Computed values

Compound & Space group & System & Functional & Remark & Result & measured \\
\hline
Ge3 Hf3 Ta2 & #193 & As dopant on a Ge site ($\mathrm{As_{Ge}}$), sublattice concentration 1/12 & r²SCAN & - & density of states within about 0.4 eV of the Fermi level 0.520 states/eV per atom & - \\
Ba4 Ca5 Se3 Te6 & #5 & - & DFT-LDA & - & hole mass (harmonic mean over directions) 0.360 m_e; energy of mixing from Ca3SeTe2 and Ba3SeTe2 in the P-3m1 structure 51.49 meV/atom & - \\
Sc2I3 & C2/m & - & PET-OMat-S+D3(BJ) (machine-learned potential) & - & energy of formation -1.28 eV/atom & - \\
Al6 Y1 & #125 & neutral antisite Y on the Al sublattice ($\mathrm{Y_{Al}}$) (5-fold site), 28-atom supercell, Al-rich conditions & r²SCAN & - & defect formation energy 0.90 eV & - \\
Al3 Ni1 Pt1 & #156 & neutral Al vacancy ($\mathrm{V_{Al}}$) (site 1 of 9), 45-atom cell, μ$_i$ = μ$_i$(pure element) & HSE & doubtful: it includes the strain energy of another functional's geometry & defect formation energy 3.55 eV & - \\
Al1 Ga2 N4 Sc1 & #6 & - & r2SCANh & - & theoretical band gap 3.98 eV & - \\
As2 Ga3 In3 Sb4 & #8 & neutral antisite In on the Sb sublattice ($\mathrm{In_{Sb}}$) (next to 4 In), 36-atom cell, μ$_i$ = μ$_i$(pure element) & HSE & doubtful: it includes the strain energy of another functional's geometry & defect formation energy 1.79 eV & - \\
Li$_2$O (lithia) & #62 & (010) face, 7.7 Å thin film & HSE & - & theoretical smallest direct gap 3.876 eV & - \\
Cu1 Pt7 & #225 & Na dopant on a Cu site ($\mathrm{Na_{Cu}}$), sublattice concentration 1/4 & GGA-PBEsol & - & density of states within about 0.4 eV of the Fermi level 1.124 states/eV per atom & - \\
Ag2TaPO6 & C2/m & - & r²SCAN & doubtful: it includes the strain energy of another functional's geometry & energy of formation -2.02 eV/atom & - \\
Al2 Ca1 Mg1 Pt2 & #164 & In dopant on an Al site ($\mathrm{In_{Al}}$), sublattice concentration 1/12 & WC & - & density of states within about 0.4 eV of the Fermi level 0.370 states/eV per atom & - \\
Ti$_2$ZnN MAX phase & - & - & SCAN+rVV10 & - & density of states within about 0.4 eV of the Fermi level 0.491 states/eV per atom & - \\
Cr3Si-type Nb$_3$Pt & - & Ta dopant on a Pt site ($\mathrm{Ta_{Pt}}$), sublattice concentration 1/8 & DFT-LDA & - & density of states within about 0.4 eV of the Fermi level 1.021 states/eV per atom & - \\
2H-tungsten telluride & - & Y dopant on a W site ($\mathrm{Y_{W}}$), sublattice concentration 1/8 & r2SCAN+rVV10 & doubtful & net spin moment of the cell 0.338 μB; largest spin moment on one atom 0.085 μB & - \\
CaMnRuGe2 & I-4m2 & - & r²SCAN & - & lattice constant a 4.042 Å; lattice constant c 10.96 Å & - \\
Nb3Rh & Pm-3n & Pb substituting for Rh, 1 in 8 & OFR2 & - & density of states within about 0.4 eV of the Fermi level 0.943 states/eV per atom & - \\
Sn1 Ti1 Zr2 & #123 & Ta dopant on a Zr site ($\mathrm{Ta_{Zr}}$), sublattice concentration 1/16 & r²SCAN & - & substitution energy 0.62 eV & - \\
Cs1 P2 Rb1 Zn2(11-20) & #164 & 6.1 Å thin film & r²SCAN & - & surface energy 0.44 J/m2 & - \\
Mn1 O6 Sr2 W1 & #14 & neutral O vacancy ($\mathrm{V_{O}}$) (site 1 of 3), supercell size: 40 atoms & GAM & not the ground state & theoretical widest gap near the Fermi level 0.425 eV; theoretical gap between filled and empty levels 0.000 eV & - \\
TiVMoCo & F-43m & (110) surface, 10.5 Å film & r²SCAN & - & mean distance to the nearest neighbour 2.500 Å; distance between the film's outermost nuclei 8.595 Å; shortest distance between two atoms 2.405 Å & - \\
ordered WTe$_{1.25}$S$_{0.75}$ & #8 & - & HSE & doubtful: it includes the strain energy of another functional's geometry & energy of formation -0.38 eV/atom & - \\
chalcopyrite zinc silicon arsenide & #122 & Ge dopant on a Zn site ($\mathrm{Ge_{Zn}}$), 6.25% Ge substitution & r²SCAN & - & lattice constant a 5.632 Å; lattice constant c 10.92 Å; mean distance from the doped site to its 4 nearest neighbours 2.625 Å; change in volume per atom 0.909 % & - \\
Co1 Fe1 Ni3(110) & #107 & 6.9 Å thin film & PET-OMat-S (machine-learned potential) & - & surface energy 2.46 J/m2 & - \\
ordered Sr$_{0.125}$Ca$_{0.875}$ & #225 & La dopant on a Sr site ($\mathrm{La_{Sr}}$), sublattice concentration 1/4 & GGA-PBEsol & - & substitution energy 0.35 eV & - \\
ZnCd2Hg4STe6 & Cm & - & r²SCAN & - & energy of mixing from Cd3Hg4STe6 and Zn3Hg4STe6 in the Cm structure -1.664 meV/atom & - \\
Al5 Co1 & #164 & - & GGA-PBEsol & - & lowest optical phonon at the zone centre (negative if imaginary) 80.50 cm⁻¹ & - \\
S4 Ta1 W1 & #51 & - & r2SCAN+D3(BJ) & - & theoretical band gap 0.00 eV & - \\
Heusler TiPd$_2$Sn & - & Co dopant on a Pd site ($\mathrm{Co_{Pd}}$), sublattice concentration 1/16 & r2SCAN+rVV10 & - & substitution energy 0.93 eV & - \\
Ca6 Ge3 Si1 Sr2 & #6 & - & HSE & - & theoretical band gap 0.83 eV & - \\
Ge1 Ni1 Pd1 & #129 & Pb dopant on a Pd site ($\mathrm{Pb_{Pd}}$), sublattice concentration 1/8 & MS-B86bl & - & density of states within about 0.4 eV of the Fermi level 0.402 states/eV per atom & - \\
ordered ScAs$_{0.5}$Sb$_{0.5}$ & #12 & - & HSEsol+SOC & - & density of states within about 0.4 eV of the Fermi level 0.133 states/eV per atom & - \\
Al1 Cu2 Ga1 O4 & #51 & neutral antisite Ga on the Cu sublattice ($\mathrm{Ga_{Cu}}$) (site 2 of 2), supercell size: 32 atoms & M08-HX & - & theoretical widest gap near the Fermi level 3.533 eV; theoretical gap between filled and empty levels 3.533 eV & undoped CuAl0.5Ga0.5O2 (alloy, R-3m): band gap 2.84 eV (optical absorption) \\